First-principles data

Formula; Space group; Case; Method; Remark; Result; experiment
RuCo2PtSi8 (ruthenium cobalt platinum silicide); Pmmm; -; r2SCAN+rVV10; -; density of states within about 0.4 eV of the Fermi energy 0.292 states/eV per atom; -
ordered In0.5Ga0.5S0.25Se0.75; P3m1; -1.2% biaxial strain in the (0001) plane; HSE06@PBE; -; theoretical Eg^dir 1.494 eV; -
chalcopyrite CuAlS2; I-42d; -; HSE06 hybrid DFT; -; theoretical E_gap 2.82 eV; band gap = 3.49 eV (300 K, optical)
iron selenide; -; two-dimensional (2D) nanosheet, -2% uniaxial strain along a shortest lattice vector; DFT (PBE); doubtful; workfunction 4.35 eV; -
ordered Sn0.5Ge0.5S; P1; -; HSE06 hybrid DFT; doubtful: it includes the strain energy of another functional's geometry; energy relative to the Pmn21 ordering -4.678 meV atom⁻¹; -
ordered HgSe0.5Te0.5; P-4m2; -1.5% uniaxial strain along [001]; DFT-LDA; -; lowest Γ-point phonon frequency excluding acoustic modes (imaginary reported as negative) 16.05 cm-1; -
BaHfZn2; P4/mmm; -2% uniaxial strain along [110]; SevenNet-l3i5 (machine-learned potential); "doubtful: it relaxed to a cell whose proportions differ from the given one's by over 8%; without LO-TO splitting"; highest optical phonon frequency at Γ 159 cm-1; -
HfTaN2 (hafnium tantalum nitride); P-6m2; -; SevenNet-l3i5 (machine-learned potential); -; V/N 11.2 A^3/atom; -
CsCl-type NiMn; -; at 1.5 GPa; DFT (PBEsol); -; net magnetization 2.15 Bohr magnetons per atom; -
lithium aluminum disulfide; P3m1; -; PET-OMat-S (machine-learned potential); -; "elastic constant C44 15.17 GPa; Poisson's ratio (Voigt–Reuss–Hill average) 0.282; longitudinal sound velocity vl (polycrystalline) 5.838 km/s; S-wave velocity of the polycrystalline material 3.216 km/s; elastic Debye temperature θD 392.4 K"; -
NbSF2; P4/mmm; -4.5% biaxial strain in the (001) plane, other dimensions held; DFT (PBE); -; "density of states within about 0.2 eV of the Fermi energy 0.380 states/eV per atom; Fermi-surface average of vF 5.804 10⁵ m/s"; -
ordered Ge0.375Si0.625; Amm2; +2% biaxial strain in the (100) plane; Tersoff (force field); -; "elastic strain energy 9.695 meV atom⁻¹; mean in-plane normal stress in the tension-positive convention 3.594 GPa"; -